Simulation summary

formula & symmetry & case & lab value & theory & result \\
\hline
InAl$_{4}$As$_{4}$Sb & I$\bar{4}$m2, #119 & - & - & PBEsol & E$_{form}$ -0.30 eV per atom \\
C$_{12}$H$_{10}$Cl$_{2}$HgN$_{2}$O$_{4}$ & P$\bar{1}$, #2 & - & volume = 11.63 Å³/atom (298 K, diffraction) & r²SCAN+D3(BJ) & V/N 11.0 Å3/atom \\
Ga$_{2}$Al$_{2}$AsSb$_{3}$ & Pmm2, #25 & ordered, space group Pmm2 & - & HSE06 & unit-cell parameter a 4.270 Å; cell length b 8.541 Å; lattice constant c 6.027 Å; density 4.787 g/cc; mean nearest-neighbour (NN) spacing 2.565 Å \\
NiAs-type IrSn & P6$_{3}$/mmc, #194 & biaxial ε$_{∥}$ = -1.5%, (11$\bar{2}$0) plane & unstrained IrSn (P63/mmc): volume = 19.05 Å³/atom (diffraction) & PBEsol & V/N 18.9 Å3/atom \\
Hf$_{3}$Pd$_{4}$Si$_{4}$ & Immm, #71 & keeping the Nb$_{3}$Pd$_{4}$Si$_{4}$ lattice & - & PBEsol & arithmetic mean of the Voigt and Reuss shear moduli 107.0 GPa; E$_{VRH}$ 276.6 GPa; ν$_{H}$ 0.292; longitudinal acoustic velocity (polycrystalline average) 5.806 km/s; transverse elastic wave velocity in the polycrystal 3.147 km/s; θ$_{D}$ from elastic constants 424.0 K \\
Al$_{4}$C$_{2}$SSe & I$\bar{4}$, #82 & - & - & optB88-vdW & V/N 16.1 Å3/atom \\
Sn$_{2}$PtSe$_{6}$ & P$\bar{3}$m1, #164 & keeping the Sn$_{2}$PtS$_{6}$ lattice & - & rev-vdW-DF2 & arithmetic mean of the Voigt and Reuss shear moduli 28.56 GPa; E$_{VRH}$ 76.32 GPa; second-order elastic constant C$_{11}$ 164.8 GPa; second-order elastic constant C$_{12}$ 69.11 GPa; second-order elastic constant C$_{13}$ 53.86 GPa; second-order elastic constant C$_{33}$ 76.57 GPa \\
Cu$_{3}$SbTe$_{4}$ & Pmm2, #25 & ordered, space group Aem2 & - & PBEsol & density 6.258 g/cc; mean nearest-neighbour (NN) spacing 2.570 Å; unit-cell parameter a 4.231 Å; cell length b 8.635 Å; lattice constant c 5.976 Å \\
CdLa$_{2}$MnO$_{6}$ & R$\bar{3}$, #148 & - & - & PBEsol & density 7.056 g/cc; mean nearest-neighbour (NN) spacing 2.025 Å; unit-cell parameter a 5.767 Å; lattice constant c 13.26 Å; average distance from the Cd site to its 6 nearest neighbors 2.246 Å \\
SnPbSeTe & P4/nmm, #129 & biaxial ε$_{∥}$ = -1.5%, (001) plane & - & rev-vdW-DF2 & unit-cell parameter a 4.360 Å; lattice constant c 12.58 Å; density 7.398 g/cc; mean nearest-neighbour (NN) spacing 3.021 Å; shortest Pb–neighbor distance in the first coordination shell 3.085 Å; largest Pb–ligand distance in the first coordination shell 3.229 Å \\
LiNi$_{2}$IO$_{6}$ & R3, #146 & - & - & r2SCAN & E$_{form}$ -1.11 eV per atom \\
Cs4TaNb3N8 & P-4 & - & - & LAK & electron band mass 0.45 m₀ \\
CeIr$_{2}$P$_{2}$ & I4/mmm, #139 & - & - & PET-OMat-S (machine-learned potential) & bulk modulus K 164 GPa \\
Al$_{2}$SnS & I$\bar{4}$2d, #122 & - & - & WC & electron band mass 0.30 m₀ \\
C$_{5}$FeS$_{5}$ & C2/c, #15 & P = 2 GPa & - & HSE06 & calculated lowest direct band-gap energy E$_{dir}$ 2.623 eV; directionally averaged hole effective mass (harmonic mean) 1.373 m₀ \\
VAu & P4/mmm, #123 & - & - & AM05 & density of states within about 0.2 eV of the Fermi energy 1.322 states/eV per atom; ⟨v$_{F}$⟩ 3.342 10⁵ m/s \\